Calculated properties

With rVV10, we obtain for Sn2Ge2Se3Te (space group Pm) (+4.5% uniaxial strain along [010]) (remark: without LO-TO splitting) a top zone-centre optical mode of 189 cm⁻¹.

With r2SCAN+D3(BJ), we obtain for LuH$_2$Br (space group No. 166) (remark: without LO-TO splitting) a top zone-centre optical mode of 1314 cm⁻¹.

With PET-MAD-S 1.6 (machine-learned potential), we obtain for SrCu2P4 (space group I4/mmm) (remark: without LO-TO splitting) a top zone-centre optical mode of 468 cm⁻¹.

With r2SCAN, we obtain for ZnLaScCd (space group No. 119) (lattice parameters set to MgLaScCd values) (remark: without LO-TO splitting) a top zone-centre optical mode of 132 cm⁻¹.

With PET-OMat-S (machine-learned potential), we obtain for Cd$_3$N (space group No. 187) (remark: without LO-TO splitting) a top zone-centre optical mode of 302 cm⁻¹.

With r2SCAN, we obtain for InGaNSb (space group No. 31) (remark: without LO-TO splitting) a top zone-centre optical mode of 549 cm⁻¹.

Calculations on Sn$_2$Pb$_3$Se$_2$Te$_3$ (space group No. 160) (under uniaxial strain of -2.4% in the [1$\bar{1}$00] direction, other dimensions fixed) with MACE-MPA-0 (machine-learned potential) (remark: without LO-TO splitting) yield a top zone-centre optical mode of 155 cm⁻¹.

With r2SCAN+D3(BJ), we obtain for SnI$_3$ (space group No. 12) (remark: without LO-TO splitting) a top zone-centre optical mode of 212 cm⁻¹.

Calculations on Ni4GeSi (space group P4/mmm) with r2SCAN (remark: without LO-TO splitting) yield a top zone-centre optical mode of 422 cm⁻¹.

Calculations on AgHg$_2$GaS$_4$ (space group No. 121) with r2SCAN (remark: without LO-TO splitting) yield a top zone-centre optical mode of 332 cm⁻¹.

Calculations on HgCu2Bi (space group Pmmn) with HSE06 (remark: without LO-TO splitting) yield a top zone-centre optical mode of 184 cm⁻¹.

With PBEsol, we obtain for Ti$_2$Cr (space group No. 63) ((001) in-plane biaxial strain of -0.5%) (remark: without LO-TO splitting) a top zone-centre optical mode of 275 cm⁻¹.

With r2SCAN, we obtain for PbTi$_4$O$_9$ (space group No. 5) (remark: without LO-TO splitting) a top zone-centre optical mode of 863 cm⁻¹.

With PBEsol, we obtain for NbZrCu2 (space group P4mm) (remark: without LO-TO splitting) a top zone-centre optical mode of 236 cm⁻¹.

Calculations on HgZn$_3$STe$_3$ (space group No. 160) (lattice parameters set to HgCd$_3$STe$_3$ values) with PBEsol (remark: without LO-TO splitting) yield a top zone-centre optical mode of 257 cm⁻¹.

Calculations on LiAgAsCl$_6$ (space group No. 5) with SevenNet-l3i5 (machine-learned potential) (remark: without LO-TO splitting) yield a top zone-centre optical mode of 361 cm⁻¹.

Calculations on skippenite (Bi$_2$Se$_2$Te) (space group No. 166) ((0001) in-plane biaxial strain of +0.75%) with LDA (remark: without LO-TO splitting) yield a top zone-centre optical mode of 165 cm⁻¹. In the lab, unstrained Bi2Se2Te (rhombohedral tetradymite-type, R-3m) shows a highest zone-centre phonon of 159 cm⁻¹ (300 K, polarised micro-Raman).

With MACE-MPA-0 (machine-learned potential), we obtain for FeAuF6 (space group R-3) (on the lattice of RuAuF6) (remark: without LO-TO splitting) a top zone-centre optical mode of 564 cm⁻¹.

With PBEsol, we obtain for In$_6$P$_2$As$_3$Sb (space group No. 25) (remark: without LO-TO splitting) a top zone-centre optical mode of 316 cm⁻¹.

With rev-vdW-DF2, we obtain for Sc$_2$HfTe$_4$ (space group No. 65) ((001) in-plane biaxial strain of +2%) (remark: without LO-TO splitting) a top zone-centre optical mode of 211 cm⁻¹.

With r2SCAN, we obtain for scheelite-type LuVO$_4$ (space group No. 88) ((110) in-plane biaxial strain of +0.5%) (remark: without LO-TO splitting) a top zone-centre optical mode of 842 cm⁻¹. Experimentally, unstrained LuVO4 (I41/a) has a highest zone-centre phonon of 830 cm⁻¹ (Raman).

With r2SCAN, we obtain for ZrTi$_3$N$_2$ (space group No. 38) (remark: without LO-TO splitting) a top zone-centre optical mode of 605 cm⁻¹.

With r2SCAN, we obtain for RbIrF$_6$ (space group No. 166) (remark: without LO-TO splitting) a top zone-centre optical mode of 662 cm⁻¹.

With PET-MAD-S 1.6 (machine-learned potential), we obtain for NaScIn$_2$Cl$_6$ (space group No. 146) (remark: without LO-TO splitting) a top zone-centre optical mode of 289 cm⁻¹.

Calculations on Ga$_2$Al$_3$PBi$_4$ (space group No. 160) (lattice parameters set to Ga$_2$Al$_3$PSb$_4$ values) with r2SCAN (remark: without LO-TO splitting) yield a top zone-centre optical mode of 441 cm⁻¹.

Calculations on HfS2 (space group P63mc) with LDA (remark: without LO-TO splitting) yield a top zone-centre optical mode of 332 cm⁻¹. Experiment gives HfS2 (1T, P-3m1) a highest zone-centre phonon of 337.4 cm⁻¹ (single crystal, 300 K, Raman scattering).

With EAM (force field), we obtain for hcp Ni (space group P63/mmc) (remark: without LO-TO splitting) a top zone-centre optical mode of 309 cm⁻¹.

With PBEsol, we obtain for NiSn (space group No. 194) (remark: without LO-TO splitting) a top zone-centre optical mode of 263 cm⁻¹.

Calculations on ScIn2AlN4 (space group Cmmm) (at 6 GPa) with r2SCAN (remark: without LO-TO splitting) yield a top zone-centre optical mode of 694 cm⁻¹.

Calculations on Mo$_2$VSi$_6$ (space group No. 21) with PET-OMat-S (machine-learned potential) (remark: without LO-TO splitting) yield a top zone-centre optical mode of 434 cm⁻¹.

Calculations on Cu$_2$In$_4$SbPTe$_4$ (space group No. 21) with PET-OMat-S (machine-learned potential) (remark: without LO-TO splitting) yield a top zone-centre optical mode of 280 cm⁻¹.

Calculations on Zr$_2$N$_2$Se (space group No. 194) (under an applied pressure of 8 GPa) with SevenNet-0 (machine-learned potential) (remark: without LO-TO splitting) yield a top zone-centre optical mode of 518 cm⁻¹.